caesium hexafluorozirconate (Cs2ZrF6) [Pn-3m]
functional: DFT-PBE
net magnetic moment: 0.0 μB per atom

cobalt vanadium oxide (CoVO3) [C2/m]
functional: DFT-r2SCAN
formation energy: -2.0 eV per atom

gallium(III) phosphate (GaPO4) [P1]
functional: DFT-r2SCAN
volume: 17 Å³ per atom
observed: GaPO4 (P3121): volume 12.60 Å³/atom (173 K, diffraction)

intermetallic Fe2NiPt [P4/mmm]
functional: r2SCAN with spin-orbit coupling, self-consistent
self-consistent anisotropy constant K in r2SCAN: 5.40 MJ/m³
self-consistent anisotropy energy per magnetic atom in r2SCAN: 0.572 meV

MnCo3P2 [Pmn21]
functional: DFT-r2SCAN
calculated band gap: 0.0 eV

potassium tin phosphide (KSnP) [P63mc]
functional: r2SCAN+rVV10
density: 3.60 g/cm³
cohesive energy: 3.11 eV/atom

barium europium bismuth oxide (Ba2EuBiO6) [R-3]
functional: r2SCAN+rVV10
density: 7.55 g/cm³
energy above competing phases: -96 meV/atom
cohesive energy: 5.21 eV/atom

BaSr3MnO5 [Pmmn]
functional: r2SCAN+U
formation energy: -2.8 eV per atom

vanadium antimonide (V2Sb) [Pmmn]
functional: DFT-r2SCAN
density: 7.03 g/cm³
cohesive energy: 4.19 eV/atom
states at Fermi level: 0.283 per eV per atom

europium germanide (EuGe) [P21/c]
functional: DFT-PBE
net magnetic moment: 3.5 μB per atom

NaSm(CO3)2 [Pmc21]
functional: PBE0
remark: 4f moments left out
net magnetic moment: 0.0 μB per atom

zircon-type holmium chromate(V)
functional: r2SCAN+U
remark: 4f moments left out; the magnetic order is undecided
largest atomic moment: 0.80 μB
magnetisation: 0.15 T
lead of parallel spins over the best other order: 5 meV per magnetic atom

LaHSe [P-62m]
functional: DFT-PBE
volume: 21 Å³ per atom

cesium potassium gold phosphide (Cs2KAu3P2) [R-3m]
functional: HSEsol
net magnetic moment: 0.0 μB per atom

intermetallic LiVNi4Ga4 [R-3m]
functional: DFT-r2SCAN
net magnetic moment: 0.0 μB per atom

zirconium iron cobalt antimonide (Zr2FeCoSb2) [P-4m2]
functional: DFT-r2SCAN
net magnetic moment: 0.0 μB per atom